PET-OMat-S+D3(BJ) (machine-learned potential) gives wurtzite CdSe (+0.5% uniaxial strain along [0001]) a volume of 28.8 Å³/atom. Experiment gives unstrained CdSe (P63mc) a volume of 28.05 Å³/atom (diffraction).

revPBE predicts that vacancy-ordered double perovskite Rb2WCl6 in Fm-3m, #225 (-2% biaxial strain in the (111) plane) has a volume of 31.3 Å³/atom. In the lab, unstrained Rb2WCl6 (Fm-3m) shows a volume of 27.42 Å³/atom (293 K, diffraction).

MACE-MPA-0 (machine-learned potential) gives HgBiO2 in P63/mmc (at 3 GPa) a volume of 19.2 Å³/atom.

GGA-PBE predicts that YScGa2N4 in Cm, #8 has a volume of 11.8 Å³/atom.

GGA-PBEsol predicts that HfNbN2 in P4/mmm has a volume of 11.0 Å³/atom.

MACE-MPA-0+D3(BJ) (machine-learned potential) gives 1T-SnSe2 (-2.25% uniaxial strain along [0001]) a volume of 25.3 Å³/atom. Experiment gives unstrained SnSe2 (P-3m1) a volume of 25.64 Å³/atom (diffraction).

PET-OMat-S (machine-learned potential) gives SnGe6SeTe6 in Cm, #8 (+3% uniaxial strain along [100]) a volume of 29.0 Å³/atom.

PET-MAD-S 1.6 (machine-learned potential) gives Si7C in P3m1, #156 a volume of 17.6 Å³/atom.

r²SCAN gives cubic perovskite KPbBr3 a volume of 41.5 Å³/atom.

EAM (force field) predicts that NiPt3Pd2Au2 in Fmm2, #42 (+1.5% biaxial strain in the (010) plane) has a volume of 15.1 Å³/atom.

GFN1-xTB (tight binding) gives Ge2Sn in P-3m1 a volume of 26.9 Å³/atom.

MACE-MPA-0 (machine-learned potential) predicts that B2 NiBe has a volume of 9.0 Å³/atom.

rSCAN predicts that Al2PAs in R3m, #160 has a volume of 21.7 Å³/atom.

r²SCAN gives Ta2Nb3N5 in C2/m, #12 a volume of 10.8 Å³/atom.

MS2 gives Mg3HgSe2Te2 in Pmmm a volume of 24.0 Å³/atom.

MACE-MPA-0 (machine-learned potential) gives MgZnO2 in C2/m, #12 (-2.4% uniaxial strain along [100]) a volume of 9.8 Å³/atom.